When cesium sodium magnesium arsenide (CsNaMg2As2) (P4mm, No. 99) is calculated with r2SCAN, the V/N is 29.1 A^3/atom.
We ran GW (G0W0 from r²SCAN) on cubic barium fluoride (Fm-3m, No. 225) ((110)-plane biaxial strain: -0.8%) and found that its computed bandgap is 9.84 eV. In the lab, unstrained BaF2 (Fm-3m) shows a band gap of 10.6 eV (probably a direct gap, at 298 K, by two-photon absorption).
When MgSe (magnesium selenide) (P42/mnm, No. 136) (under +1.12% shear between [001] and [110]) is calculated with r2SCAN, the lowest optical phonon frequency at Γ (imaginary shown as negative) is 14.18 1/cm, the average κ_L at 300 K is 10.03 W m⁻¹ K⁻¹, the κ_L perpendicular to c at 300 K is 8.916 W m⁻¹ K⁻¹, the κ_ph ∥ c at 300 K is 12.25 W m⁻¹ K⁻¹ and the orientation-averaged phonon thermal conductivity at 300 K for isotopically pure material is 10.52 W m⁻¹ K⁻¹.
When ScCu2Zn intermetallic (Fm-3m, No. 225) (keeping the ScAu2Zn lattice) is calculated with r²SCAN+D3(BJ)-ATM+SOC, the computed bandgap is 0.00 eV.
We ran PBEsol on MgZn4S3Te2 (Imm2) (+2% uniaxial strain along [100]) and found that its computed direct gap E_g,dir is 1.139 eV.
We ran PBEsol on Ti2Al intermetallic (P-62m, No. 189) and found that its c-axis resistivity scaling figure of merit (ρ_0λ) is 20.47 10⁻¹⁶ Ω m².
When InGaB3N5 (Cm, No. 8) is calculated with PBEsol, the electron effective mass m* is 0.50 m_e.
When mercury indium aluminum telluride (HgInAlTe4) (I-4, No. 82) is calculated with PBEsol, the electron effective mass m* is 0.10 m_e.
When Cs2SrMnI2Br4 (I4/mmm, No. 139) is calculated with PBEsol, the V/N is 37.7 A^3/atom.
When V2Ru2Pt3Au intermetallic (Fmmm, No. 69) is calculated with PBEsol+DMFT, the largest paramagnetic-state d-shell local moment at long times is 0.553 μ_B, the largest equal-time local magnetic moment of any d shell is 1.942 μ_B and the mass enhancement m*/m is 1.356.
When TlHF2 (R-3m, No. 166) (+0.5% axial strain in the [0001] direction) is calculated with r2SCAN, the mean transverse normal strain is -0.278 %.
We ran r2SCAN on SnSi2CGe2 (I-4m2, No. 119) (remark: without LO-TO splitting) and found that its highest phonon wavenumber at q = 0 (without LO–TO splitting) is 528 1/cm.
When RhAu2Zn3 intermetallic (P4/mmm, No. 123) is calculated with PBEsol, the density of states N(E) averaged over approximately E_F ± 0.2 eV is 0.256 states/eV per atom, the Drude ħω_p (rms average over x, y and z) is 6.591 eV, the ω_p (basal plane) is 6.645 eV, the intraband plasma energy for polarisation parallel to the c axis is 6.481 eV, the mean ρ_0 × λ over crystal directions is 11.38 10⁻¹⁶ Ω m² and the resistivity–mean free path product in the basal plane is 10.88 10⁻¹⁶ Ω m².
We ran optB86b-vdW on CaCuO2 (P4/mmm) (+1.6% biaxial strain in the (110) plane) and found that its density of states N(E) averaged over approximately E_F ± 0.2 eV is 0.181 states/eV per atom, its ⟨v_F⟩ is 6.581 10⁵ m/s, its strain energy E_s is 4.548 meV per atom and its mean in-plane stress σ_∥ (positive = tensile) is 4.095 GPa.
We ran PBEsol on Mg4SnSiO8 (P3m1, No. 156) and found that its lowest optical phonon frequency at Γ (imaginary shown as negative) is 97.21 1/cm, its average ε_∞ is 3.282, its average κ_L at 300 K is 2.714 W m⁻¹ K⁻¹, its κ_L perpendicular to c at 300 K is 2.474 W m⁻¹ K⁻¹, its κ_ph ∥ c at 300 K is 3.193 W m⁻¹ K⁻¹ and its orientation-averaged phonon thermal conductivity at 300 K for isotopically pure material is 2.731 W m⁻¹ K⁻¹.
We ran PET-MAD-S 1.6 (machine-learned potential) on Hf2CTe (R-3m, No. 166) and found that its V/N is 17.6 A^3/atom.
When silver thallium telluride (AgTlTe) (Pnma, No. 62) is calculated with r2SCAN, the E_f is -0.26 eV atom⁻¹. Experimentally, AgTlTe (Pnma) has a formation enthalpy of -63.6 kJ/mol (298 K, EMF).
We ran PET-OMAD-S (machine-learned potential) on titanium iridium bismuth antimonide (Ti2Ir2BiSb) (P-4m2, No. 115) and found that its E_f is -0.60 eV atom⁻¹.
When ruthenium silicide (Ru2Si) (Fm-3m, No. 225) (at 8 gigapascals) is calculated with PBEsol, the density of states N(E) averaged over approximately E_F ± 0.2 eV is 1.046 states/eV per atom and the ⟨v_F⟩ is 5.200 10⁵ m/s.
When CuGaSn2O6 (R3) (on the lattice of CuAlSn2O6) is calculated with r2SCAN, the mean nearest-neighbour (NN) spacing is 1.984 Å and the mean bond length between the Ga site and its 6 nearest neighbours is 1.999 Å.
When CsGeSbI6 (P312) is calculated with LDA (remark: doubtful: it relaxed to a cell whose proportions differ from the given one's by over 8%), the elastic Debye temperature θ_D is 87.81 K.
We ran vdW-DF3-opt2 on potassium telluride (K2Te5) (C2/m, No. 12) and found that its E_f is -0.54 eV atom⁻¹.
When yttrium germanide (YGe3) (Cmcm, No. 63) is calculated with r²SCAN+D3(BJ)-ATM, the V/N is 20.4 A^3/atom.
We ran PBEsol on Ba2SrSO6 (Fm-3m, No. 225) and found that its static dielectric constant is 16.7.